crystal	symmetry	system	observed	theory	remark	computed electronic band gap [eV]
Rb2LaBiS4	No. 10	P = 1 GPa	-	DFT-HSE06	-	2.70
α-MoO3	-	biaxially strained by +1.6% in the (010) plane	unstrained MoO3 (orthorhombic layered, Pnma): band gap 3.0 eV	DFT-HSE06	-	3.51
In2Au4SbAs	No. 139	-	-	DFT (LDA)	-	0.00
C16H8Br2As2O2	No. 14	-	-	DFT (LDA)	doubtful: the cells may differ in a second way, such as a distortion that only some of them made, so their differences needn't come from the stated change	0.79
ScB4P5	No. 82	-	-	DD-RSH-CAM	-	1.71
TiCo4Pt3	No. 139	P = 9 GPa	-	LAK	doubtful	0.00
Mn3Si	No. 223	P = 8 GPa	Mn3Si (Fm-3m) at ambient pressure: band gap 0 eV (metallic, no gap)	DFT (LDA)	-	0.00
CF3I	No. 64	P = 1.5 GPa	-	HISS	-	4.88
hexagonal WO3	No. 191	biaxially strained by -1% in the (11-20) plane	WO3 (hexagonal, P6/mmm): optical gap 3.17 eV (nanostructure, hydrothermal nanosheet film grown with 20% ethanol, UV-Vis Tauc plot)	DD-RSH-CAM	-	2.02
C14H10N2	No. 14	P = 0.5 GPa	-	SCC-DFTB+LJ (tight binding)	-	2.95
FeTi2Ga2	No. 127	biaxially strained by +3% in the (001) plane	-	PBEsol+SOC	-	0.00
VFe3	No. 139	-	-	r²SCAN+rVV10	doubtful	0.00